Crystal  Symmetry  System  Method  Result  measured
ferrous bromide (FeBr2)  P-3m1  -  r2SCANh  calculated least direct gap 2.46 eV  -
2H-MoSe2  P63/mmc  -  r2SCANh  isotropic shear modulus 26.2 GPa; isotropic Young's modulus 63.5 GPa; isotropic Poisson's ratio 0.210; elastic constant C11 181 GPa; elastic constant C12 44.7 GPa; elastic constant C13 5.1 GPa  C11 = 191 GPa (single crystal, micro-Brillouin light scattering), C12 = 49 GPa (single crystal, micro-Brillouin light scattering)
TmAu3  Pmmn  -  HSEsol  volume 18.6 Å³/atom  volume = 18.83 Å³/atom (diffraction)
zircon-type holmium orthovanadate  -  -  optB86b-vdW  volume 13.2 Å³/atom  volume = 12.98 Å³/atom (diffraction)
ferberite (iron(II) tungstate)  P2/c  -  MS2  net magnetic moment 0.00 μB/atom  -
D022 tantalum trialuminide  -  -  r2SCAN0  formation energy -0.47 eV/atom  formation enthalpy = -0.247 eV/atom (298 K, Knudsen effusion mass spectrometry)
rutile ruthenium oxide  -  -  AM05  lattice constant a 4.470 Å; lattice constant c 3.086 Å  a = 4.5, c = 3.107 Å
rock-salt LiBr  Fm-3m  -  HSE06  lattice constant a 5.477 Å  a = 5.5 Å (rock-salt, powder X-ray diffraction)
Lu5Si3  P63/mcm  -  rev-vdW-DF2  lattice constant a 8.174 Å; lattice constant c 6.100 Å  a = 8.2, c = 6.142 Å (diffraction)
tetragonal tungsten disilicide  -  -  vdW-DF2  lattice constant a 3.297 Å; lattice constant c 7.987 Å  a = 3.212, c = 7.835 Å (MoSi2 type)
AlTi4N3  P63/mmc  -  SCAN  lattice constant a 2.976 Å; lattice constant c 23.347 Å  a = 2.988, c = 23.372 Å (413 MAX phase)
zinc-blende InSb  F-43m  on the r2SCAN+rVV10 structure  CAM-B3LYP  calculated band gap 2.31 eV  band gap = 0.17 eV (298 K)